1. orthorhombic Tl$_2$Se$_2$S (Cmc2$_1$): HSE06 computed least direct gap 1.17 eV, computed band gap with spin-orbit coupling 0.78 eV
2. rhombohedral Y$_6$WO$_{12}$ (R-3): HSE06 computed least direct gap 4.60 eV
3. monoclinic SrP$_2$ (P2$_1$/c): HSE06 computed least direct gap 1.71 eV, computed band gap with spin-orbit coupling 1.45 eV [experiment: smallest direct gap = 1.5 eV (UV-vis spectroscopy), band gap = 1.3 eV (UV-vis spectroscopy)]
4. monoclinic Al$_2$Si$_2$O$_7$ (C2/c): HSE06 computed least direct gap 7.19 eV
5. trigonal Zr$_2$(CN$_2$)N$_2$ (P-3m1): HSE06 computed least direct gap 3.40 eV, computed band gap with spin-orbit coupling 3.04 eV
6. tetragonal In$_2$SnSe (I-42d): HSE06 computed least direct gap 0.12 eV
7. rhombohedral Sb$_3$AsTe$_6$ (R3m): r2SCANh computed least direct gap 0.67 eV, density 6.13 g/cm³, energy above competing phases 20 meV/atom
8. monoclinic KTlCO$_3$ (C2/c): HSE06 computed least direct gap 4.64 eV, computed band gap with spin-orbit coupling 4.31 eV
9. orthorhombic MgIn$_2$GeN$_4$ (Pmn2$_1$): r2SCAN computed least direct gap 1.46 eV
10. Sr2Sc2O5 (Cmce): HSE06 computed least direct gap 4.94 eV, computed band gap with spin-orbit coupling 4.89 eV, density 5.03 g/cm³, energy above competing phases 212 meV/atom
11. orthorhombic LaZn$_3$As$_3$ (Pnma): HSE06 computed least direct gap 0.58 eV
12. orthorhombic Cr$_2$SiO$_4$ (Fddd): HSE06 computed least direct gap 4.15 eV
13. orthorhombic perovskite SrZrO$_3$ (Pnma): HSE06 computed least direct gap 5.37 eV
14. ilmenite-type ZnSiO$_3$: HSE06 computed least direct gap 6.15 eV, density 5.24 g/cm³, energy above competing phases 142 meV/atom [experiment: density = 5.253 g/cm³ (ilmenite, X-ray density, powder X-ray diffraction)]
15. MgIn2S4 (P4122): HSE06 computed least direct gap 2.24 eV
16. CdIn2F4 (I4/mmm): HSE06 computed least direct gap 3.50 eV
17. tetragonal Ba$_3$OTe$_2$ (P4/nmm): HSE06 computed least direct gap 2.47 eV, computed band gap with spin-orbit coupling 2.18 eV
18. orthorhombic Nd$_2$NCl$_2$F (Ibam): r2SCAN (remark: 4f levels left out) computed least direct gap 3.07 eV
19. Ga2SiTe (I-42d): HSE06 computed least direct gap 1.59 eV, density 4.71 g/cm³, energy above competing phases 28 meV/atom
20. BiOS (I4/mmm): HSE06 computed least direct gap 1.77 eV, computed band gap with spin-orbit coupling 0.94 eV
21. monoclinic LiSnSbSe$_3$ (P2$_1$/c): HSE06 computed least direct gap 0.52 eV, computed band gap with spin-orbit coupling 0.48 eV
22. orthorhombic CaTm$_2$O$_4$ (Cmcm): HSE06 (remark: 4f levels left out) computed least direct gap 5.01 eV, computed band gap with spin-orbit coupling 4.84 eV
23. LaTaO4 (Cmc21): HSE06 computed least direct gap 5.02 eV, computed band gap with spin-orbit coupling 4.89 eV
24. rhombohedral In$_3$GaO$_6$ (R-3): HSE06 computed least direct gap 3.12 eV, computed band gap with spin-orbit coupling 3.03 eV, density 6.97 g/cm³, energy above competing phases 26 meV/atom